DFT results

When BiPS4 [Ibca, #73] is calculated with vdW-DF3-opt2, the theoretical bandgap is 1.4 eV.

When layered CoLiO2 is calculated with HSEsol, the theoretical bandgap is 4.2 eV.

When La3CuO2S3 [Pnma] is calculated with r2SCAN+rVV10, the theoretical bandgap is 1.2 eV.

We ran LDA on α-V2O5 [Pmmn, #59] and found that its theoretical bandgap is 1.4 eV. In experiments on it, the band gap is 2.23 eV.

When mullite-type Fe4Bi2O9 is calculated with r2SCAN+rVV10, the theoretical bandgap is 1.6 eV. Measurements on it find an optical gap of 2.13 eV (mullite-type, powder, direct transition, calcined above 873 K, diffuse reflectance).

We ran HSE06 with spin-orbit coupling on Cs2Hg3S4 [Ibam] (on the r2SCAN+rVV10 structure) and found that its theoretical bandgap is 2.9 eV. As measured, it has a band gap of 2.8 eV.

When orthorhombic PbBr2 (structure relaxed with r2SCAN+rVV10) is calculated with r2SCANh, the theoretical bandgap is 4.2 eV. As measured, PbBr2 (Pnma) has a band gap of 4.1 eV (8 K, two-photon excitation spectroscopy).

When beta-GaLiO2 is calculated with HSEsol, the theoretical bandgap is 5.1 eV. Measurements on GaLiO2 (Pna21) find a band gap of 5.6 eV (powder, optical band gap).

When russellite WBi2O6 is calculated with r2SCANh, the theoretical bandgap is 3.3 eV.

When scheelite ZrGeO4 is calculated with LAK, the theoretical bandgap is 4.6 eV.

We ran G0W0 from HSE06 on K2PdSe10 [Pbam] (on the r2SCAN+rVV10 structure) and found that its theoretical bandgap is 2.0 eV.

We ran r2SCAN0 on ferruccite (NaBF4) [Cmcm] and found that its theoretical bandgap is 11.9 eV.

When K2B4O7 [P-1, #2] is calculated with vdW-DF3-opt2, the theoretical bandgap is 4.8 eV.

When PbVO5SeF [Pbca, #61] (geometry optimized with r2SCAN) is calculated with r2SCANh, the theoretical bandgap is 3.8 eV. Measurements on PbVO5SeF (orthorhombic) find a band gap of 2.69 eV.

When Os4CeP12 [Im-3, #204] is calculated with r2SCANh, the theoretical bandgap is 0.3 eV. Measurements on it find an optical gap of 0.3 eV (filled skutterudite, optical).

When SmK3As2S8 [C2/c, #15] is calculated with r2SCAN+D4 (remark: 4f levels left out), the theoretical bandgap is 2.1 eV. Experimentally, SmK3As2S8 (C2/c) has a band gap of 2.2 eV (UV/vis/NIR spectroscopy).

When Nb2Cs3AsSe11 [Cc, #9] (structure relaxed with r2SCAN+rVV10) is calculated with PBEsol-1/2, the theoretical bandgap is 1.3 eV.

When YCsTe3O8 [R-3, #148] is calculated with HSEsol, the theoretical bandgap is 4.6 eV.

When Cu3KS2 [C2/m, #12] (geometry optimized with r2SCAN) is calculated with mTASK, the theoretical bandgap is 1.7 eV. In the lab, it shows a band gap of 1.46 eV (powder, UV-vis absorption).

We ran MS2 on Co3S4 [Fd-3m] and found that its theoretical bandgap is 0.9 eV.

We ran HSE06+D3 on Eu3Sb4S9 [Pnma, #62] and found that its theoretical bandgap is 0.7 eV.

We ran r²SCAN on rock-salt LaP [Fm-3m, #225] and found that its theoretical bandgap is 0.1 eV.

We ran GGA-PBEsol on orthorhombic PdS2 and found that its theoretical bandgap is 0.0 eV. In the lab, PdS2 (Pbca) shows a band gap of 0.7 eV.

We ran HSE06+D3 on cubic NaClO3 and found that its theoretical bandgap is 7.7 eV.